Formula & Symmetry & System & measured & Functional & Remark & Result \\
\hline
Sr$_4$SbTe$_3$ & #221 & substitutional lead impurity at the antimony site, 1 in every 4 substituted & - & AM05 & - & electronic density of states near the Fermi level (within about 0.4 eV) 0.467 states/eV per atom \\
InAuNi$_2$Sb(11-20) surface & #156 & 6.3 Å thick film & - & DFT (PBEsol) & - & work function φ 4.6 eV \\
PdNa$_2$H$_4$ & #139 & - & - & r2SCAN meta-GGA & - & lattice constant a 5.272 angstrom; cell length c 6.514 angstrom \\
ZrGeO$_4$ & #125 & - & ZrGeO4 (I41/a): volume 10.41 Å³/atom (diffraction) & SevenNet-l3i5 (machine-learned potential) & - & volume 11 Å^3/atom \\
La3AuAl3 & C2/m & neutral La vacancy (next to 5 Al, 4 Au and 2 La), 42-atom cell, from the pure elements & - & HSE06 hybrid DFT & doubtful: it includes the strain energy of another functional's geometry & formation enthalpy 2.5 eV \\
NiHfSi$_2$(100) surface & #129 & 14.6 Å thick film & - & r2SCAN+rVV10 & - & specific surface energy 2.3 J/m² \\
YScO3 & Pnma & Lu substituting for Sc, 1 in 8 & YScO3 (phase not stated): band gap 5.8 eV (film, co-sputtered on Ge) & TM & - & calculated widest band gap in the vicinity of the Fermi level 4.451 eV; calculated E$_{LUMO}$ − E$_{HOMO}$ 4.451 eV \\
Ga$_3$In$_3$Se$_4$Te$_2$ & #8 & - & - & r2SCAN+D3(BJ) & - & avg. interlayer spacing 8.542 angstrom \\
InNaK$_2$Sb$_2$ & #64 & neutral antimony vacancy (9-fold site), 24-atom supercell, referenced to the pure elements & - & r2SCAN meta-GGA & - & formation enthalpy 2.2 eV \\
InCuSTe & #9 & - & - & HSE06 hybrid DFT & - & volume 26 Å^3/atom \\
La3SbO7 & Cmcm & neutral H interstitial, 44-atom cell, from the pure elements & - & HSE06 hybrid DFT & - & formation enthalpy 1.7 eV \\
CuAgS(100) surface & #62 & 4.0 Å thick film & - & DFT (PBEsol) & - & CBM depth below vacuum 3.3 eV \\
CoRb$_2$S$_2$ & #72 & substitutional phosphorus impurity at the sulfur site, with 5% phosphorus & - & DFT (PBEsol) & not the ground state & lattice constant a 6.928 angstrom; b-axis lattice constant 13.01 angstrom; cell length c 5.922 angstrom; mean distance between the dopant and its 2 nearest neighbours 2.116 angstrom; lattice volume change on a per-atom basis 0.092 % \\
TiTaIr2 & P4/mmm & Nb substituting for Ta, 1 in 8 & - & HSE06 hybrid DFT & - & electronic density of states near the Fermi level (within about 0.4 eV) 0.248 states/eV per atom \\
Ga$_2$Zn$_2$Pt$_2$Sc & #166 & - & - & PET-MAD-S 1.6 (machine-learned potential) & - & elastic constant C$_{44}$ 21.17 GPa; ν$_H$ 0.382; isotropic aggregate V$_P$ 3.841 km s⁻¹; speed of sound (shear waves, polycrystal) 1.678 km s⁻¹; Debye temperature Θ$_D$ from the average sound velocity 222.4 K \\
CoGe$_2$(101) surface & #140 & 3.8 Å thick film & - & BLYP & doubtful: it includes the strain energy of another functional's geometry & specific surface energy 0.4 J/m² \\
Rb$_2$PoCl$_6$(101) surface & #87 & 6.0 Å thick film & - & r2SCAN meta-GGA & - & CBM depth below vacuum 3.2 eV \\
Ir$_3$MoTi$_2$Si$_3$ & #38 & - & - & PET-OMat-S (machine-learned potential) & - & bulk modulus B 222 GPa \\
RuLi$_2$Na$_3$O$_4$ & #5 & - & - & SevenNet-0 (machine-learned potential) & doubtful: the cell and its end members may not have kept one structure & alloy formation enthalpy from the C2/m parent compounds Li$_5$RuO$_4$ and Na$_5$RuO$_4$ 54.31 meV per atom \\
BiZnFr & - & (11-20) thin film, ca. 9 Å thick, outermost bismuth exchanged for antimony & - & r2SCAN meta-GGA & - & CBM depth below vacuum 2.4 eV \\
InNbZr$_2$ & - & (110) thin film, ca. 12 Å thick, outermost indium exchanged for tin & - & MS-B86bl & - & electronic density of states near the Fermi level (within about 0.2 eV) 1.163 states/eV per atom \\
Rh$_2$W & #141 & - & - & DFT-LDA & doubtful: it includes the strain energy of another functional's geometry & enthalpy of formation -0.2 eV/atom \\
AlZn$_2$NO$_2$ & #36 & substitutional lead impurity at the aluminum site, 1 in every 6 substituted & - & r2SCAN meta-GGA & - & substitution energy 6.6 eV \\
Pd$_6$PtCr & #123 & substitutional gold impurity at the platinum site, 1 in every 4 substituted & - & vdW-DF-C09 & doubtful: it includes the strain energy of another functional's geometry & substitution energy 0.0 eV \\
IrIn3 & P42/mnm & Hg substituting for In (2-fold site), 1 in 24 & - & PET-OMAD-S (machine-learned potential) & - & substitution energy 0.0 eV \\
GaTlF$_6$ & #148 & neutral thallium vacancy, 32-atom supercell, referenced to the pure elements & - & r2SCAN meta-GGA & - & formation enthalpy 12.1 eV \\
Mn5FeGe3 & P63/mcm & Mo substituting for Mn (11-fold site), 1 in 20 & - & HSE03 & - & electronic density of states near the Fermi level (within about 0.4 eV) 0.365 states/eV per atom; DOS spin polarization near E$_F$ -37.48 %; net spin magnetization integrated over the cell 74.11 μ_B; maximum site-projected spin moment 3.613 μ_B \\
Sr2CrNbO6 & C2/m & N substituting for O (5-fold site), 1 in 18 & - & r2SCAN meta-GGA & not the ground state; doubtful & substitution energy 4.5 eV \\
In$_7$AgBa$_2$ & #21 & substitutional tin impurity at the indium site (site 1 of 5), 1 in every 21 substituted & - & rMS-RPBEl & doubtful: it includes the strain energy of another functional's geometry & substitution energy 0.0 eV \\
Pd$_5$Co$_5$Fe$_2$ & #12 & - & - & HSE06 hybrid DFT & - & calculated band gap 0.0 eV \\
ilmenite-type SnCaO$_3$ & - & - & band gap 4.4 eV (powder, optical absorption) & MS1 & - & calculated widest band gap in the vicinity of the Fermi level 3.666 eV; calculated E$_{LUMO}$ − E$_{HOMO}$ 3.666 eV \\
V$_2$Ta Laves phase & #227 & substitutional zirconium impurity at the tantalum site, 1 in every 8 substituted & - & DFT (PBEsol) & - & electronic density of states near the Fermi level (within about 0.4 eV) 1.338 states/eV per atom \\